First-principles data

[MN12-SX] HfPt2Se5Te in Cm, No. 8: calculated Eg = 1.02 eV
[DFT-HSE06] Cd3ZnSe3Te in Cm, No. 8: calculated Eg = 1.33 eV
[HISS] In4BPAs4 in Imm2, No. 44 (remark: doubtful): calculated Eg = 0.59 eV
[HSE06+D3(BJ)] Bi3SbS4Br4 in P1, No. 1, biaxially strained by -1.2% in the (100) plane: calculated Eg = 2.10 eV
[r2SCAN+rVV10] Mg2Al2Te4Se in P-3m1, No. 164, +1% strain along the [1-100] axis, no transverse cell relaxation: calculated Eg = 1.16 eV
[HISS] indium aluminum gallium telluride In2AlGaTe4 in I-42m, No. 121: calculated Eg = 0.00 eV
[DFT-HSE06] ordered Al0.5In0.5Pt in Cmcm, No. 63: calculated Eg = 0.00 eV
[rVV10] ZrHfS3Te in P3m1, -0.5% biaxial strain in the (0001) plane: calculated Eg = 0.00 eV
[DD-PBE0] strontium yttrium oxide SrY2O4 in Fd-3m, No. 227: calculated Eg = 6.36 eV; vs measured: SrY2O4 (Pnma): band gap = 6.1 eV (vacuum-ultraviolet reflectance)
[DFT-HSE06] magnesium tantalum oxide Mg2Ta2O7 in Fd-3m, No. 227: calculated Eg = 4.48 eV
[DFT (LDA)] Hg2Cd3S4Se in R3m, No. 160, biaxially strained by +3% in the (0001) plane, cell otherwise fixed: calculated Eg = 0.00 eV
[DFT-HSE06] zinc oxide ZnO, +3.6% [1-100]/[11-20] shear strain: calculated Eg = 2.45 eV; vs measured: unstrained ZnO (P63mc): band gap = 3.2 eV (bulk)
[DFT (LDA)] intermetallic PtAu in P6_3/mmc, No. 194: calculated Eg = 0.00 eV; vs measured: Au0.5Pt0.5 (alloy): band gap = 0 eV (metallic, no gap)
[DFT-HSE06] titanium nitride TiN, biaxially strained by -1.2% in the (111) plane: calculated Eg = 0.00 eV; vs measured: unstrained TiN (rock-salt (B1), Fm-3m): band gap = 0 eV (a metal, no gap)
[evGW0@r2SCAN] Al2TeSe4 in I4/m, No. 87, uniaxial strain ∥ [110]: -2%: calculated Eg = 2.69 eV
[DFT-HSE06] YInGaAlP4 in Pm, No. 6: calculated Eg = 1.80 eV